DFT results

B2 NiAl (Pm-3m), (110) surface, 12.1 Å film by RPBE => work function 4.65 eV [expt.: work function 4.81 eV (CsCl structure (B2), (110) face, photoemission low-energy cutoff)]
VCoAg(100) surface (Imm2), film 4.5 angstroms in thickness by DFT-PBEsol (remark: doubtful) => work function 4.11 eV
NiFe, (110) slab, t ≈ 10 Å, outermost Fe atoms replaced with Ru by WC => work function 4.78 eV
WMo2N3 (P-6m2), (11-20) surface, 8.5 Å film by DFT-PBEsol => work function 4.45 eV
Ag3Zn (Pm-3m), (111) surface, 9.2 Å film by revPBE => work function 4.42 eV
Sn3H, two-dimensional structure by DFT-PBEsol => work function 4.49 eV
AuCuSn8(100) surface (C222), film 13.3 angstroms in thickness by revPBE => work function 3.93 eV
delta-HfN(110) surface, film 4.8 angstroms in thickness by DFT (LDA) => work function 3.98 eV [expt.: HfN (Fm-3m): work function 3.7 eV]
NaBa3N (P63/mmc), (11-20) surface, 12.5 Å film by DFT-PBEsol => work function 2.57 eV
NaPtInPb(110) surface (F-43m), film 7.3 angstroms in thickness by DFT (LDA) => work function 3.37 eV
AgNiIn (I4mm), (100) surface, 9.4 Å film by DFT-r2SCAN => work function 4.25 eV
zuktamrurite (FeP2), (010) surface, film 14.0 angstroms in thickness by DFT-PBEsol (remark: doubtful) => work function 5.21 eV
Sb2Te3, Br incorporated on the Te sublattice (6-fold site) in a sheet, 16.7% Br doping by DFT-PBE => work function 4.05 eV
cubic VC(001) surface, film 14.4 angstroms in thickness by DFT-r2SCAN => work function 4.26 eV [expt.: VC (Fm-3m): work function 3.85 eV (298 K)]
orthorhombic FeB4(010) surface, film 5.3 angstroms in thickness by DFT-PBE (remark: doubtful) => work function 5.88 eV
TaC, (11-20) slab, approximately 8 Å thick by DFT-PBE => work function 3.99 eV